Calculated properties

With r²SCAN, we obtain for Pt$_4$Ni$_3$ (space group R3) (ferromagnetic) a length of lattice vector a of 7.075 Å, a unit-cell parameter c of 6.581 Å, a ρ of 16.70 g/cm3 and an average distance from each atom to its closest neighbor of 2.624 Å.

With r²SCAN, we obtain for Mg$_3$Ag$_2$P$_2$S (space group P4/mmm) (at 4 GPa) a length of lattice vector a of 3.823 Å, a unit-cell parameter c of 9.388 Å, a ρ of 4.632 g/cm3, an average distance from each atom to its closest neighbor of 2.596 Å, a minimum first-shell distance around Ag of 2.703 Å and a largest Ag–ligand distance in the first coordination shell of 2.975 Å.

Calculations on WGeO4 (space group P4/mmm) (at 12 GPa) with r²SCAN yield a length of lattice vector a of 3.376 Å, a unit-cell parameter c of 4.843 Å, a ρ of 9.640 g/cm3, an average distance from each atom to its closest neighbor of 2.075 Å, a minimum first-shell distance around W of 2.074 Å and a largest W–ligand distance in the first coordination shell of 2.074 Å.

Calculations on Ag$_5$Te$_2$Se (space group C2/c) with r²SCAN yield a length of lattice vector a of 4.637 Å, a unit-cell parameter b of 13.68 Å, a unit-cell parameter c of 13.21 Å, a ρ of 6.926 g/cm3, an average distance from each atom to its closest neighbor of 2.657 Å and an angle between the a and c axes of the conventional cell of 90.80 degrees.

Calculations on TiSn$_3$S$_7$Se (space group R3m) (-1% uniaxial deformation along [0001]) with HSE06 yield a length of lattice vector a of 7.454 Å, a unit-cell parameter c of 17.24 Å, a ρ of 4.248 g/cm3, an average distance from each atom to its closest neighbor of 2.506 Å, a minimum first-shell distance around Sn of 2.562 Å and a largest Sn–ligand distance in the first coordination shell of 2.671 Å.

Calculations on Ce$_2$CoNiN (space group P4/mmm) with GGA-PBEsol yield a length of lattice vector a of 4.839 Å, a unit-cell parameter c of 3.567 Å, a ρ of 8.188 g/cm3 and an average distance from each atom to its closest neighbor of 2.282 Å.

With r²SCAN, we obtain for Cd$_3$In$_2$Al (space group Cmmm) (biaxial ε$_∥$ = -3.6%, (001) plane) a length of lattice vector a of 5.050 Å, a unit-cell parameter b of 16.91 Å, a unit-cell parameter c of 3.164 Å, a ρ of 7.298 g/cm3, an average distance from each atom to its closest neighbor of 2.947 Å and a minimum first-shell distance around In of 3.112 Å.

With r²SCAN, we obtain for Co2RhNi2Al5 (space group Amm2) a length of lattice vector a of 2.846 Å, a unit-cell parameter b of 4.085 Å, a unit-cell parameter c of 20.45 Å, a ρ of 6.607 g/cm3, an average distance from each atom to its closest neighbor of 2.462 Å and a minimum first-shell distance around Rh of 2.490 Å.

Calculations on ZrPt$_7$ (space group Fm-3m) (-3% uniaxial deformation along [111]) with r²SCAN yield a length of lattice vector a of 7.955 Å, a ρ of 19.24 g/cm3, an average distance from each atom to its closest neighbor of 2.774 Å, a minimum first-shell distance around Pt of 2.774 Å, a largest Pt–ligand distance in the first coordination shell of 2.851 Å and a mean transverse strain ε$_{trans}$ of 1.106 %.

With r²SCAN, we obtain for Ti$_5$Pd$_2$NiSi$_8$ (space group Pm) (biaxial ε$_∥$ = -1%, (001) plane) a length of lattice vector a of 6.281 Å, a unit-cell parameter b of 3.657 Å, a unit-cell parameter c of 9.902 Å, a ρ of 5.380 g/cm3, an average distance from each atom to its closest neighbor of 2.441 Å and a minimum first-shell distance around Ni of 2.404 Å.

With r²SCAN, we obtain for Cd$_6$Se$_4$TeS (space group C222) a length of lattice vector a of 6.168 Å, a unit-cell parameter b of 18.47 Å, a unit-cell parameter c of 6.164 Å, a ρ of 5.438 g/cm3 and an average distance from each atom to its closest neighbor of 2.631 Å.

With GGA-PBEsol, we obtain for HfTiS4 (space group I-4) (remark: doubtful) a length of lattice vector a of 5.540 Å.

In the lab, unstrained CuCr2Se4 (spinel, Fd-3m) shows a = 10.356 Å and a density of 5.818 g/cm³ (ceramic, X-ray density). With GGA-PBEsol, we obtain for spinel CuCr$_2$Se$_4$ (-2.25% uniaxial deformation along [111]) a length of lattice vector a of 10.20 Å, a ρ of 6.055 g/cm3, an average distance from each atom to its closest neighbor of 2.376 Å, a minimum first-shell distance around Cr of 2.477 Å, a largest Cr–ligand distance in the first coordination shell of 2.482 Å and a mean transverse strain ε$_{trans}$ of 0.766 %.

When XeF4 (solid, P21/c) at ambient pressure is measured, the density is 4.1 g/cm³ (monoclinic). Calculations on XeF$_4$ (space group I4/m) (at 2 GPa) with HSE06+D3 yield a length of lattice vector a of 5.410 Å, a unit-cell parameter c of 5.129 Å, a ρ of 4.586 g/cm3, an average distance from each atom to its closest neighbor of 1.947 Å, a minimum first-shell distance around F of 1.947 Å and a largest F–ligand distance in the first coordination shell of 1.947 Å.

In experiments on CeSi (Pnma), a = 8.301, b = 3.966, c = 5.965 Å (295 K, neutron powder diffraction, on the paper's own axes). In experiments on unstrained CeSi (Pnma), the density is 5.67 g/cm³ (X-ray density). With GGA-PBEsol, we obtain for CeSi (space group Pnma) (-0.8% uniaxial deformation along [010]) a length of lattice vector a of 8.148 Å, a unit-cell parameter b of 3.804 Å, a unit-cell parameter c of 5.725 Å, a ρ of 6.296 g/cm3, an average distance from each atom to its closest neighbor of 2.715 Å and a minimum first-shell distance around Ce of 2.986 Å.

With GGA-PBEsol, we obtain for Al$_2$TaNbO$_8$ (space group Pnc2) (at 12 GPa) a length of lattice vector a of 4.697 Å, a unit-cell parameter b of 4.405 Å, a unit-cell parameter c of 11.13 Å, a ρ of 6.570 g/cm3, an average distance from each atom to its closest neighbor of 1.861 Å and a mean distance between the aluminum site and the 6 closest atoms of 1.867 Å.